With HISS, we obtain for a neutral Ta vacancy (site 2 of 3) in Ta3CrAl2C2 [P3m1] (32-atom cell) a N(E) within ~0.4 eV of EF of 0.262 states/eV per atom.

Calculations on a neutral Ar interstitial in Mg15Sb [P-6m2] (48-atom cell) with r²SCAN+SOC yield a N(E) within ~0.4 eV of EF of 0.370 states/eV per atom.

Calculations on Au3Ba2Ga3SrZn6 [Fmm2] with HISS (remark: doubtful: it includes the strain energy of another functional's geometry) yield an energy relative to the composition-weighted average of BaAuZn2Ga and SrAuZn2Ga in their I4mm forms of 0.320 meV atom⁻¹.

Calculations on TiV2WN2 [Imm2] with PBEsol+DMFT yield a long-time d-shell moment in the paramagnet (maximum over sites) of 0.282 μ_B, a largest unscreened (instantaneous) d-shell local moment of 1.831 μ_B and a quasiparticle mass enhancement of 1.271.

With HSE03, we obtain for the (010) surface of Hg2Zn3Se4Te [R3m] (4.2 Å film) an electron affinity χ of 3.67 eV.

With HSE06 hybrid DFT, we obtain for a (100) film of Zr2PdH2 (about 8 Å thick, with F for the outermost H) a N(E) within ~0.2 eV of EF of 0.484 states/eV per atom.

With HSE06 hybrid DFT, we obtain for W3MoS2Te6 [Pmm2] a calculated largest energy gap near the Fermi level of 0.690 eV and a calculated energy gap between occupied and unoccupied states of 0.690 eV.

With GGA-PBEsol, we obtain for stannite-type Cu2S4SnZn a VRH shear modulus G of 30.25 GPa, an aggregate Young's modulus Y (VRH) of 80.54 GPa, a c11 of 103.2 GPa, a c12 of 68.57 GPa, a c13 of 66.81 GPa and a c33 of 104.9 GPa.

Calculations on half-Heusler TiRhSb [F-43m] with BEEF-vdW yield a lowest ω_opt(Γ) (< 0 if imaginary) of 195.5 1/cm.

Calculations on the (1 1 1) face of CeCs2I6 [Fm-3m] (thickness t = 6.8 Å) with HSE06 hybrid DFT yield an electron affinity χ of 4.48 eV.

Calculations on AlCaGePt2 [P4/nmm] with mBEEF (remark: doubtful: it includes the strain energy of another functional's geometry) yield a heat of formation of -1.05 eV/atom.

Calculations on Ta9Nb2 [C2/m] with v2-sregTM yield a N(E) within ~0.4 eV of EF of 1.339 states/eV per atom.

Calculations on the (10-10) face of α-O3U [P-3m1] (thickness t = 16.3 Å) with N12-SX (remark: doubtful: the step to a band edge, which was taken from another method's bands, may not hold here) yield a calculated VBM–CBM gap of 3.60 eV. In the lab, O3U (P-3m1) shows a band gap of 2.26 eV (film, UV-vis spectroscopy).

Calculations on the (1 1 0) face of HfN5NbZr3 [I4mm] (thickness t = 4.5 Å) with r2SCAN meta-GGA yield an avg. NN distance rNN of 2.202 Å, a distance between the top and bottom atomic planes of the slab of 2.497 Å and a separation of the closest pair of atoms of 2.102 Å.

Calculations on the (111) surface of Ba2MgH6 [Fm-3m] (9.2 Å film) with HSE06 hybrid DFT yield a calculated VBM–CBM gap of 3.61 eV.

Calculations on MgZr2Mo [P4/mmm] with GGA-PBEsol yield a lowest ω_opt(Γ) (< 0 if imaginary) of 98.13 1/cm.

With r2SCAN meta-GGA, we obtain for the (1 1 0) face of CuY3 [P4/mmm] (thickness t = 9.8 Å) an avg. NN distance rNN of 2.954 Å, a distance between the top and bottom atomic planes of the slab of 7.290 Å and a separation of the closest pair of atoms of 2.814 Å.

With r²SCAN+D3(BJ), we obtain for P3S6Sb [Pmc2_1] a hole effective mass (harmonic mean over directions) of 1.814 mₑ.

With mBEEF, we obtain for the (0 1 0) face of GeLa5Sn2 [Pbam] (thickness t = 6.3 Å) (remark: doubtful: it includes the strain energy of another functional's geometry) a surface energy γ of 0.82 J/m2.

With GGA-PBEsol, we obtain for Fe2NiPt [I-4m2] a compression modulus of 216 GPa.

With GGA-PBEsol, we obtain for a Li atom occupying a Pd lattice site (next to 2 Au and 10 Pd) in AuPd7 [Fm-3m] (site fraction 1/28) a lattice parameter a of 7.793 Å, an average distance from the dopant site to its 12 nearest neighbors of 2.727 Å and a relative change in volume per atom of -0.508 %.

Calculations on a Cl atom occupying a Br lattice site (site 1 of 2) in Br6CsIn2Y [R3] (site fraction 1/18) with WC (remark: doubtful: it includes the strain energy of another functional's geometry) yield an energy of substitution of -0.31 eV.

Calculations on a Pt atom occupying a Rh lattice site (11-fold site) in AsRh6Sb3Sr [P-6m2] (site fraction 1/18) with r²SCAN+rVV10 yield a N(E) within ~0.4 eV of EF of 0.446 states/eV per atom.

Calculations on the (11-20) face of CdMgSeTe [R3m] (thickness t = 11.0 Å) with DFT-LDA yield an ionization potential of 5.70 eV.